[mBJ] GePbN2O (Cm): conduction-band effective mass = 0.37 mₑ
[PET-MAD-S 1.6 (machine-learned potential)] SnGe (F-43m), (110) surface, 11.0 Å film, hydrogen-capped: surface formation energy with respect to the bulk and H2 molecules = 0.535 J/m2
[DFT-PBEsol] LiAlS2 (P3m1), (11-20) surface, 9.4 Å film: conduction band minimum below the vacuum level = 3.75 eV
[EAM (force field)] Co2Cu (P-3m1): elastic stiffness c44 = 52.86 GPa, Poisson's ratio (Hill) = 0.326
[DFT-r2SCAN] Al7BN8 (P3m1): theoretical density = 3.303 g/cm³, average nearest-neighbor distance = 1.790 Å, cell parameter a = 6.098 Å, unit cell dimension c = 4.866 Å, Al–neighbour distance averaged over the 4 closest atoms = 1.883 Å, B–neighbour distance averaged over the 4 closest atoms = 1.668 Å
[DFT-PBEsol] monoclinic ZrO2 (P21/c): volume per atom = 11.6 Å³/atom [measured: volume = 11.74 Å³/atom (diffraction)]
[DFT-PBEsol] ReW3(010) surface (Immm), 6.6 Å film: surface energy γ = 3.47 J/m2
[DFT-r2SCAN] GaInAs2(100) surface (Pmn21), 12.4 Å film: VBM depth below vacuum = 5.22 eV
[optB88-vdW] Ni (I4/mmm), Zn_Ni center, under +1.5% of biaxial strain in the (001) plane, 12.5% Zn: DOS near EF (about ±0.4 eV) = 1.323 states/eV per atom, electron spin polarization in an energy window around EF = -47.14 %, net spin magnetic moment per cell = 3.179 μB, largest local spin magnetic moment μ_spin = 0.487 μB
[DFT-PBEsol] TiCo(110) surface (Pm-3m), 8.3 Å film (remark: doubtful): DOS near EF (about ±0.2 eV) = 0.847 states/eV per atom
[DFT-PBEsol] NiPt4Mo2Si5 (Pm): volume per atom = 14.4 Å³/atom
[DFT-PBE] delafossite CuYO2 (R-3m), Zn_Cu center, 1 in 7: calculated largest gap near EF = 1.722 eV, calculated energy gap between occupied and unoccupied states = 0.000 eV [measured: undoped CuYO2 (phase not stated): optical gap = 3.5 eV]
[WC] NaCl-type SnAs(001) surface, 14.3 Å film: work function Φ = 4.26 eV
[DFT-PBE] L12 Co3Ta(111) surface (Pm-3m), 4.1 Å film (remark: doubtful: it includes the strain energy of another functional's geometry): surface energy γ = 2.68 J/m2
[DFT-PBE] D022-TiGa3 (I4/mmm), (100) surface, 5.7 Å film: work function Φ = 4.30 eV
[rSCAN] GaAlB4N6 (Pm), Ge_B center (site 1 of 4), 1 in 8: net spin magnetic moment per cell = 0.996 μB, largest local spin magnetic moment μ_spin = 0.058 μB